Computed values

We ran PET-OMat-S (machine-learned potential) on Ga<sub>5</sub>Mn<sub>2</sub> [P4/mbm, no. 127] and found that its atomic volume is 15 Å³ per atom. In experiments on it, the volume is 15.19 Å³/atom (293 K, diffraction).
When K2Ti4O9 [C2/m] (-1.2% uniaxial strain along [010]) is calculated with SevenNet-l3i5 (machine-learned potential), the atomic volume is 14 Å³ per atom.
We ran r²SCAN on Pd<sub>6</sub>FeHf [P4/mmm, no. 123] (remark: not the ground state; doubtful: the average over energy may be far from the value at the Fermi level itself, and can even change the other way) and found that its density of states N(E) averaged over approximately E<sub>F</sub> ± 0.4 eV is 0.477 states/eV per atom.
When PbPt<sub>5</sub>Ge [P4/mmm, no. 123] is calculated with LDA, the heat of formation is -0.2 eV atom⁻¹.
We ran PBEsol on AgCu<sub>2</sub>Au [I-4m2, no. 119] and found that its atomic volume is 14 Å³ per atom.
We ran N12 on Ga<sub>6</sub>Ta<sub>5</sub> [Cmmm, no. 65] (at 10 GPa) and found that its atomic volume is 15 Å³ per atom.
We ran r²SCAN on AlPtZr [P-62m, no. 189] (uniaxial [1-100] strain of -3%) (remark: doubtful: the average over energy may be far from the value at the Fermi level itself, and can even change the other way) and found that its density of states N(E) averaged over approximately E<sub>F</sub> ± 0.2 eV is 0.617 states/eV per atom.
When WO3 [Pm-3m] (+4.5% shear strain between [110] and [001]) is calculated with SCAN, the calculated E<sub>g</sub> (direct) is 1.938 eV. In experiments on unstrained WO3 (P21/c), the smallest direct gap is 3.5 eV (direct optical gap, photoelectrochemical).